Task: estimate the r²SCAN result for Y₂Ti₃O₉ (Pna2₁, No. 33) (ISPIN = 1).
Answer: computed E_g (direct) 2.82 eV

When Nb3Ir (Pm-3n) is measured, the density is 11.52 g/cm³.
Q: What does r²SCAN+rVV10 give for A15 Nb₃Ir?
A: The theoretical density is 11.55 g/cm^3, the E_compound − E_competing phases is -112 meV/atom, the cohesive energy of the solid is 7.46 eV/atom and the total density of states (TDOS) at E_F is 0.55 per eV per atom.

Task: estimate the r²SCAN result for Rh₁₃Cu₃ (Amm2, No. 38).
Answer: computed E_g 0.00 eV

Q: What does r²SCAN give for a tetragonal TiRh(1 1 2) slab?
A: The work function Φ is 3.66 eV.

Q: What does HSE give for Sn₂OF₅ (C2/m, No. 12)?
A: The ΔE_f is -2.35 eV/atom.

Q: What does r²SCAN give for ordered Ge₀.₄₃₇₅Si₀.₅₆₂₅ (P1, No. 1)?
A: The magnetic moment is 0.00 μB per atom.

Q: What does r²SCAN give for an Ag₈CuHg₄Ge₃O₁₆(0 1 1) slab (P1, No. 1)?
A: The surface formation energy is 0.31 J/m^2.

When Bi1.5In0.5Se3 (alloy, R-3m) is measured, the band gap is 0.6 eV (film, optical).
Task: estimate the HSE result for Bi₃InSe₆ (R3m, No. 160).
Answer: computed E_g (direct) 0.98 eV and computed E_g^SOC 0.31 eV

Q: What does r²SCAN+rVV10 give for ordered GeTe₀.₇₅S₀.₂₅ (R3m, No. 160)?
A: The shear modulus is 24 GPa and the Young's modulus is 60 GPa.

Q: What does r²SCAN+rVV10 give for Ca₅Ge₂Bi (I4/mcm, No. 140)?
A: The mean atomic volume is 28.3 Å3/atom.

Task: estimate the the study of doping limits (r²SCAN, against HSE06's band edges) result for Sc2ZrO5 (Pnma).
Answer: depth of the n-type pinning level below the bottom of the conduction band 1.65 eV and p-type dopability limit above the valence band edge 2.22 eV

Q: What does learned potential, on a structure that it relaxed and DFT didn't give for an Ir₃Se₈(101̄1) slab (R3̄, No. 148) (slab: large)?
A: The O adsorption energy from a machine-learned potential (geometry optimized with that potential, not DFT) is 1.92 eV.